DFT results

rock-salt TiC [Fm-3m]; the RPA on the bulk modulus (on r2SCAN's orbitals); bulk modulus by the RPA 260 GPa; vs lab value: bulk modulus = 240 GPa
I₂NaO₄Sb₃ [Amm2]; r2SCAN; volume 20 Å³/atom
ZrNb7 [R-3m], (21-31) surface; r2SCAN; surface energy 2.2 J/m2
LaAgZnAs2 [P3m1]; r2SCAN; net magnetic moment 0.0 μB/atom
ordered InTe₀.₅Se₀.₅ [P-6m2]; HSE06; calculated least direct gap 0.70 eV
SeSi₂ [Imma]; r2SCAN+rVV10; net magnetic moment 0.0 μB/atom
iron trigallide [P4₂/mnm]; r2SCAN; formation energy -0.1 eV/atom; vs lab value: formation enthalpy = -0.257 eV/atom (powder, 298 K, direct synthesis calorimetry)
Hf4Ni3P8 [P-4m2], (114) surface, no spin; r2SCAN; surface energy 1.4 J/m2
zirconium monoboride [R-3m]; PBEsol; formation energy -0.8 eV/atom
I₆VZr [P-31m]; r2SCAN+D4; largest atomic moment 2.50 μB; magnetisation 0.00 T; lead of parallel spins over the best other order -38 meV per magnetic atom
LaBi5O9 [Cm]; G0W0 with spin-orbit coupling; calculated band gap 2.1 eV
AlMn₃Sc₂ [C2], (110) surface; r2SCAN; surface energy 1.7 J/m2
As₂Ba₂Ca₂O [I4/mmm]; r2SCAN+rVV10, harmonic; lowest optical phonon at Γ (negative if imaginary) by r2SCAN 69 cm⁻¹; highest phonon at Γ without the LO shift by r2SCAN 335 cm⁻¹; lowest phonon among the waves that double the cell (negative if imaginary) by r2SCAN 34 cm⁻¹; most imaginary phonon (negative, or 0 if there is none) by r2SCAN 0 cm⁻¹; top of the phonon spectrum by r2SCAN 412 cm⁻¹; mean phonon frequency by r2SCAN 160 cm⁻¹
Ba₂HIO [P3m1]; r2SCAN+rVV10; formation energy -2.0 eV/atom
Ca2ZnGe3 [P63/mmc], (10-14) surface; r2SCAN; surface energy 0.8 J/m2
W2MnB2 [P4/mbm]; r2SCAN+rVV10; formation energy -0.4 eV/atom